CaH2 (calcium dihydride) in P4_2/mnm; HSE06; optical absorption threshold at 10 per micron: 5.138 eV; reflectance at 589 nm: 7.557 %; n at 589 nm: 1.758; optical constant k at λ = 589 nm: 0.000; n at 193 nm: 1.440; optical constant k at λ = 193 nm: 0.950
Cs5AuO2Te in P4/mmm; r2SCAN; optical absorption threshold at 10 per micron: 2.719 eV; reflectance at 589 nm: 12.84 %; n at 589 nm: 2.116; optical constant k at λ = 589 nm: 0.022; n at 193 nm: 1.451; optical constant k at λ = 193 nm: 0.924
AuCl3 (auric chloride) in P2_1/c, +4.5% shear strain between [001] and [010]; GW (G₀W₀@r2SCAN); optical absorption threshold at 10 per micron: 3.499 eV; reflectance at 589 nm: 13.94 %; n at 589 nm: 2.192; optical constant k at λ = 589 nm: 0.000; n at 193 nm: 1.560; optical constant k at λ = 193 nm: 1.284
cubic trisilver phosphate, +1.6% uniaxial strain along [001], other dimensions held; r2SCAN; optical absorption threshold at 10 per micron: 4.095 eV; reflectance at 589 nm: 12.57 %; n at 589 nm: 2.096; optical constant k at λ = 589 nm: 0.059; n at 193 nm: 2.019; optical constant k at λ = 193 nm: 0.984; vs experiment: unstrained Ag3PO4 (cubic H2_1, P-43n): refractive index = 1.975 (at 589 nm)
SbGaO2Se in P4mm, +1.5% biaxial strain in the (001) plane; r2SCAN0; optical absorption threshold at 10 per micron: 3.848 eV; reflectance at 589 nm: 20.90 %; n at 589 nm: 2.684; optical constant k at λ = 589 nm: 0.000; n at 193 nm: 2.503; optical constant k at λ = 193 nm: 1.849
francium sodium lithium selenide Fr2NaLiSe2 in P-4m2, -1.5% uniaxial strain along [100]; sX-LDA; optical absorption threshold at 10 per micron: 3.414 eV; reflectance at 589 nm: 15.54 %; n at 589 nm: 2.302; optical constant k at λ = 589 nm: 0.001; n at 193 nm: 1.551; optical constant k at λ = 193 nm: 1.310
O (oxygen) in R-3m, at 1.5 GPa; SCAN+rVV10; optical absorption threshold at 10 per micron: 6.767 eV; reflectance at 589 nm: 3.764 %; n at 589 nm: 1.481; optical constant k at λ = 589 nm: 0.000; n at 193 nm: 2.003; optical constant k at λ = 193 nm: 0.022; vs experiment: O2 (solid) at ambient pressure: refractive index = 1.25 (4 K)
SrAsH in R3m, -0.75% biaxial strain in the (0001) plane; B1WC; optical absorption threshold at 10 per micron: 2.641 eV; reflectance at 589 nm: 22.24 %; n at 589 nm: 2.785; optical constant k at λ = 589 nm: 0.000; n at 193 nm: 2.368; optical constant k at λ = 193 nm: 1.442
CdAs2 (cadmium diarsenide) in I4_122, +1% biaxial strain in the (110) plane; HSE06; optical absorption threshold at 10 per micron: 2.159 eV; reflectance at 589 nm: 36.93 %; n at 589 nm: 4.053; optical constant k at λ = 589 nm: 0.415; n at 193 nm: 1.429; optical constant k at λ = 193 nm: 2.263
ordered Si0.5Ge0.5O2 in I-4; GW (G₀W₀@HSE06); optical absorption threshold at 10 per micron: 9.755 eV; reflectance at 589 nm: 3.404 %; n at 589 nm: 1.452; optical constant k at λ = 589 nm: 0.000; n at 193 nm: 1.528; optical constant k at λ = 193 nm: 0.000
intermetallic LiZrPtGa in F-43m; HSE12s; optical absorption threshold at 10 per micron: 2.354 eV; reflectance at 589 nm: 45.07 %; n at 589 nm: 5.085; optical constant k at λ = 589 nm: 0.011; n at 193 nm: 1.828; optical constant k at λ = 193 nm: 3.158
HgBrI in Cmc2_1, at 1 GPa; rev-vdW-DF2; optical absorption threshold at 10 per micron: 2.302 eV; reflectance at 589 nm: 27.88 %; n at 589 nm: 3.224; optical constant k at λ = 589 nm: 0.202; n at 193 nm: 1.743; optical constant k at λ = 193 nm: 1.840
Bi3O4At in P4/mmm; r2SCAN+rVV10; optical absorption threshold at 10 per micron: 2.837 eV; reflectance at 589 nm: 23.83 %; n at 589 nm: 2.890; optical constant k at λ = 589 nm: 0.211; n at 193 nm: 2.020; optical constant k at λ = 193 nm: 1.756
MgCd3Se2Te2 in Cmm2; mBJ; optical absorption threshold at 10 per micron: 3.219 eV; reflectance at 589 nm: 20.57 %; n at 589 nm: 2.659; n at 193 nm: 2.140; optical constant k at λ = 193 nm: 1.601
gallium aluminum indium nitride Ga2Al3InN6 in P1; HSE06; optical absorption threshold at 10 per micron: 4.365 eV; reflectance at 589 nm: 15.34 %; n at 589 nm: 2.287; optical constant k at λ = 589 nm: 0.000; n at 193 nm: 2.783; optical constant k at λ = 193 nm: 0.616
scandium indium sulfide ScInS3 in Cmc2_1; TASK; optical absorption threshold at 10 per micron: 3.423 eV; reflectance at 589 nm: 18.66 %; n at 589 nm: 2.521; optical constant k at λ = 589 nm: 0.000; n at 193 nm: 1.771; optical constant k at λ = 193 nm: 1.355
ZnSe (zinc monoselenide) in I-43m; r2SCAN; optical absorption threshold at 10 per micron: 3.377 eV; reflectance at 589 nm: 19.48 %; n at 589 nm: 2.580; optical constant k at λ = 589 nm: 0.006; n at 193 nm: 1.932; optical constant k at λ = 193 nm: 1.895; vs experiment: ZnSe (F-43m): refractive index = 2.4 (at 2500 nm)
cesium indium selenide CsInSe in P4/nmm; HSE06; optical absorption threshold at 10 per micron: 2.559 eV; reflectance at 589 nm: 23.37 %; n at 589 nm: 2.809; optical constant k at λ = 589 nm: 0.391; n at 193 nm: 1.062; optical constant k at λ = 193 nm: 1.175
thortveitite-type magnesium diarsenate in C2/m; PBEsol0; optical absorption threshold at 10 per micron: 7.129 eV; reflectance at 589 nm: 6.273 %; n at 589 nm: 1.668; optical constant k at λ = 589 nm: 0.000; n at 193 nm: 1.908; optical constant k at λ = 193 nm: 0.047
scandium bismuth oxide ScBiO4 in Cmmm; MN12-SX; optical absorption threshold at 10 per micron: 3.516 eV; reflectance at 589 nm: 14.52 %; n at 589 nm: 2.231; optical constant k at λ = 589 nm: 0.000; n at 193 nm: 2.185; optical constant k at λ = 193 nm: 0.497
cubic perovskite potassium metaniobate, +3% uniaxial strain along [001]; PBEsol; optical absorption threshold at 10 per micron: 2.333 eV; reflectance at 589 nm: 25.64 %; n at 589 nm: 3.049; optical constant k at λ = 589 nm: 0.081; n at 193 nm: 1.714; vs experiment: unstrained KNbO3 (Amm2): refractive index = 2.3
francium platinum fluoride Fr2PtF6 in Fm-3m, on the lattice of Fr2NiF6; PBEsol; optical absorption threshold at 10 per micron: 5.081 eV; reflectance at 589 nm: 7.305 %; n at 589 nm: 1.741; optical constant k at λ = 589 nm: 0.000; n at 193 nm: 3.063; optical constant k at λ = 193 nm: 1.728
hexagonal diamond Si in P63/mmc; LC-ωPBE; optical absorption threshold at 10 per micron: 7.327 eV; reflectance at 589 nm: 18.90 %; n at 589 nm: 2.538; optical constant k at λ = 589 nm: 0.000; n at 193 nm: 3.341; optical constant k at λ = 193 nm: 0.000; vs experiment: Si (Fd-3m): refractive index = 3.5 (typical value)
BaZnO2 (barium zinc oxide) in P4/nmm; LDA; optical absorption threshold at 10 per micron: 3.426 eV; reflectance at 589 nm: 15.74 %; n at 589 nm: 2.316; optical constant k at λ = 589 nm: 0.000; n at 193 nm: 2.486; optical constant k at λ = 193 nm: 1.190
AsSeCl in P21/m; HSEsol; optical absorption threshold at 10 per micron: 2.454 eV; reflectance at 589 nm: 34.66 %; n at 589 nm: 3.853; optical constant k at λ = 589 nm: 0.193; n at 193 nm: 0.615; optical constant k at λ = 193 nm: 2.198
alpha-gallium sesquioxide in R-3c, +2.25% shear strain between [11-20] and [1-100]; HSE06; optical absorption threshold at 10 per micron: 5.623 eV; reflectance at 589 nm: 9.737 %; n at 589 nm: 1.907; optical constant k at λ = 589 nm: 0.000; n at 193 nm: 2.167; optical constant k at λ = 193 nm: 0.245; vs experiment: Ga2O3 (R-3c): refractive index = 2.01 (film, 269 nm, at 633 nm, spectroscopic ellipsometry)
Li6Ba4TaNbN8 in C2; HSE06; optical absorption threshold at 10 per micron: 3.817 eV; reflectance at 589 nm: 18.80 %; n at 589 nm: 2.531; optical constant k at λ = 589 nm: 0.000; n at 193 nm: 2.577; optical constant k at λ = 193 nm: 1.797
AgAlSe2 (silver aluminium diselenide) in P-4m2; r2SCAN; optical absorption threshold at 10 per micron: 3.260 eV; reflectance at 589 nm: 21.11 %; n at 589 nm: 2.693; optical constant k at λ = 589 nm: 0.129; n at 193 nm: 2.362; optical constant k at λ = 193 nm: 1.843; vs experiment: AgAlSe2 (chalcopyrite, I-42d): refractive index = 2.47
YAlO2S in P4mm, -3.6% biaxial strain in the (001) plane; PBEsol; optical absorption threshold at 10 per micron: 4.165 eV; reflectance at 589 nm: 16.20 %; n at 589 nm: 2.347; optical constant k at λ = 589 nm: 0.000; n at 193 nm: 2.518; optical constant k at λ = 193 nm: 1.257
lead zinc selenide Pb3ZnSe4 in P-43m; HSE06; optical absorption threshold at 10 per micron: 2.220 eV; reflectance at 589 nm: 29.86 %; n at 589 nm: 3.403; optical constant k at λ = 589 nm: 0.146; n at 193 nm: 1.419; optical constant k at λ = 193 nm: 1.961
LaSeO in Cmce; HSE06; optical absorption threshold at 10 per micron: 2.903 eV; reflectance at 589 nm: 21.92 %; n at 589 nm: 2.761; optical constant k at λ = 589 nm: 0.001; n at 193 nm: 2.417; optical constant k at λ = 193 nm: 1.155
intermetallic CsSrBi in P4/nmm, at 3 GPa; PBEsol; optical absorption threshold at 10 per micron: 1.817 eV; reflectance at 589 nm: 36.56 %; n at 589 nm: 3.871; optical constant k at λ = 589 nm: 0.826; n at 193 nm: 0.921; optical constant k at λ = 193 nm: 1.243